Task: estimate the WC result for Fe₈Co₇Ni [P4/mmm].
Answer: net spin moment 2.17 μ_B/atom

Q: What does LDA give for Mn₂GaAlGe₂ [P4mm] ((110) plane strained biaxially by -0.8%)?
A: The net spin moment is 0.52 μ_B/atom.

Q: What does r²SCAN give for Cs2FeGaS4 [C2] (+3% biaxial strain in the (001) plane, other dimensions held)?
A: The net spin moment is 0.00 μ_B/atom.

Task: estimate the PBE result for ordered EuTe₀.₅Se₀.₅ [R3̄m].
Answer: net spin moment 3.49 μ_B/atom

Q: What does AM05 give for HgMnS2 [Cm] (on the lattice of CdMnS2)?
A: The net spin moment is 0.00 μ_B/atom.

Q: What does PBE give for MoReTe₄ [P6̄m2] (pressure: 3 GPa) (remark: doubtful)?
A: The net spin moment is 0.08 μ_B/atom.

Q: What does LDA+U give for AgCrO₂ [C2/m]?
A: The net spin moment is 0.00 μ_B/atom.

Q: What does PBE give for EuZn₂Ge₂ [P4/nmm] (+1.5% shear deformation between [110] and [001])?
A: The net spin moment is 1.38 μ_B/atom.
Measurements on unstrained EuZn2Ge2 (I4/mmm) find a saturation moment per atom of 1.32 μB (powder, in a saturating field, 2 K, magnetization at 5.5 T).